Simulation summary

Compound  Symmetry  Functional  Volume [A^3/atom]  measured
TaNb3AsP3  Cm  PET-MAD-S 1.6 (machine-learned potential)  16.3  -
α-Ga$_{2}$O$_{3}$  -  PBEsol  9.7  Ga2O3 (C2/m): volume = 10.44 Å³/atom (273 K, diffraction)
CdSnPAs  R3m  PET-MAD-S 1.6 (machine-learned potential)  27.2  -
C3 N1 Nb4  Pm$\bar{3}$m  PET-OMat-S (machine-learned potential)  11.3  -